DFT results

- InGa₂ScN₄ (P3m1): r2SCAN meta-GGA calculated lowest direct bandgap 1.514 eV
- Mg₂SnGeO₆ (R3), (112̄0) in-plane biaxial strain of -2%: HSE06@PBE calculated lowest direct bandgap 4.119 eV
- ordered Ga₀.₂Al₀.₈P (Imm2), at the lattice parameters of GaAl₄As₅: PBE0@PBE calculated lowest direct bandgap 3.123 eV
- CsGaS2-mC16 (C2/c), -1.2% biaxial strain in the (001) plane: HSE06@PBE calculated lowest direct bandgap 4.086 eV
- Cd₄SSeTe₂ (Pm), (001) in-plane biaxial strain of -1.5%: B3PW91 calculated lowest direct bandgap 1.222 eV
- KNaMg₂As₂ (P4mm), (100) in-plane biaxial strain of +3%: DFT (PBE) calculated lowest direct bandgap 0.651 eV
- sodium bismuth fluoride (R3̄m): GW (G0W0 from PBE) calculated lowest direct bandgap 7.022 eV
- Hf3ZrS5Se3 (Cm): r2SCAN+D3(BJ)-ATM calculated lowest direct bandgap 0.959 eV
- LaLuO3 (P3m1), +2% uniaxial strain along [0001], other dimensions held: PBE0@PBE calculated lowest direct bandgap 6.873 eV [experimental value: LaLuO3 (Pnma): optical gap = 5.6 eV (at an unstated temperature, on a single crystal)]
- SnGe₃Si₂N₈ (Pm), -1% strain applied along the [100] axis: HSE06@PBE calculated lowest direct bandgap 3.614 eV
- Mg2SnBr6, sheet: DFT (PBE) calculated lowest direct bandgap 3.228 eV
- PZT 50/50 (Amm2): PBE0 calculated lowest direct bandgap 4.351 eV
- InAlBN3 (P3m1): GW (G0W0 from PBE) calculated lowest direct bandgap 1.984 eV
- HgZn₅S₆ (Pm): HSE06@PBE calculated lowest direct bandgap 2.419 eV
- ordered Ge₀.₅Si₂.₅N₄ (Pm), (100) in-plane biaxial strain of -2.4%: PBE0 calculated lowest direct bandgap 6.761 eV
- magnesium silicon nitride (P3m1): DFT (PBEsol) calculated lowest direct bandgap 1.545 eV [experimental value: MgSiN2 (Pna21): smallest direct gap = 6.35 eV (film, optical transmittance)]